Simulation summary

Cs2LiAlCl6 (Fm-3m, #225), (111) in-plane biaxial strain of +2.25% by DFT (PBEsol) -> calculated bandgap 3.86 eV
Nb5Pb3 (Cmmm, #65) by hybrid DFT (HSE06) -> formation energy 0.19 eV/atom
ScYAl2N4 (P2/m, #10) by MACE-MPA-0+D3(BJ) (machine-learned potential) -> lowest zone-center optical phonon frequency (negative if imaginary) 120.2 cm-1
NiCN2 (P-6m2, #187) by PBEsol+DMFT -> largest persistent d-electron local moment in the paramagnet 1.705 μ_B, highest instantaneous on-site magnetic moment of the d electrons 1.792 μ_B
Rh2SbAsSe2 (P2_1, #4) by DFT (PBEsol) -> CBM effective mass 0.40 m0
Mg3CdZn2Se6 (P3m1, #156) by DFT (r2SCAN) (remark: without LO-TO splitting) -> highest phonon wavenumber at q = 0 (without LO–TO splitting) 328 cm-1
NaLi3Te2 (P-4m2) by DFT (r2SCAN) -> ρ 3.271 g/cm^3, average nearest-neighbor distance 2.890 Å, lattice constant a 4.748 Å, unit-cell edge length c 6.732 Å, mean distance between the tellurium site and the 8 closest atoms 2.912 Å
WAlSe4 (Cmmm, #65) by DFT (r2SCAN) -> ρ 6.488 g/cm^3, average nearest-neighbor distance 2.481 Å, lattice constant a 8.353 Å, cell length b 8.929 Å, unit-cell edge length c 3.615 Å, average distance d_avg from Se to the 3 nearest atoms 2.528 Å
K2AgYI6 (R3, #146) by hybrid DFT (HSE06) -> calculated bandgap 3.64 eV
Al3In5 (Amm2) by PET-MAD-S 1.6 (machine-learned potential) -> volume per atom 22.3 Å^3/atom
Cu2HgSnSe2Te2 (Fmm2, #42) by rSCAN (remark: doubtful: it includes the strain energy of another functional's geometry) -> formation energy -0.25 eV/atom
Eu2SeTe (Pmmn) by DFT (PBEsol) -> ρ 7.166 g/cm^3, average nearest-neighbor distance 3.025 Å, lattice constant a 4.351 Å, cell length b 6.203 Å, unit-cell edge length c 8.766 Å, mean distance between the europium site and the 6 closest atoms 3.094 Å
BaCuSn (P-6m2, #187) by hybrid DFT (HSE06) -> B_0 40 GPa
Zr2MoC (P-6m2, #187) by SevenNet-0 (machine-learned potential) -> B_0 125 GPa
K4ZnNiSe4 (C2/m, #12) by DFT (r2SCAN) -> ω_max(Γ) of the simulation cell 262.1 cm-1
Ca2SnGeSe4 (P2/m, #10), (001) in-plane biaxial strain of -1.5% by hybrid DFT (HSE06) (remark: without LO-TO splitting) -> highest phonon wavenumber at q = 0 (without LO–TO splitting) 225 cm-1
ScPd (Pm-3m) by DFT (PBEsol) -> density of states within about 0.2 eV of the Fermi energy 0.680 states/eV per atom, average Fermi velocity 6.248 10⁵ m/s
TiPd (P4/nmm, #129) by DFT (r2SCAN) -> volume per atom 15.7 Å^3/atom; vs measured: TiPd (Pm-3m): volume 16.08 Å³/atom (diffraction)
HfPd2 (Immm, #71), in the unit cell of TaPd2 by DFT (PBEsol) -> density of states within about 0.2 eV of the Fermi energy 0.547 states/eV per atom, average Fermi velocity 4.821 10⁵ m/s, direction-averaged ω_p 4.951 eV, ⟨ρλ⟩ (orientational average) 11.11 10⁻¹⁶ Ω m²
CsPbBr3 (R-3c, #167) by TASK -> calculated bandgap 3.40 eV
CsCaBr2Cl (Cmmm) by hybrid DFT (HSE06) -> calculated bandgap 5.91 eV
V3Mo3Ge2Si (P-62m, #189) by SevenNet-0 (machine-learned potential) -> elastic stiffness constant C44 50.85 GPa, Poisson's ratio (Voigt–Reuss–Hill average) 0.413, longitudinal sound speed in the polycrystalline material 5.614 km s⁻¹, shear sound speed (polycrystalline) 2.161 km s⁻¹, Debye temperature derived from elastic moduli 297.5 K
Ag (Fm-3m, #225), (111) in-plane biaxial strain of +3% by SCAN+rVV10 -> basal-plane ρλ 8.899 10⁻¹⁶ Ω m², (ρλ)_c 8.419 10⁻¹⁶ Ω m²
monoclinic HfMo2O8 (C2/c, #15), (001) in-plane biaxial strain of +1% by B3PW91 -> calculated bandgap 4.63 eV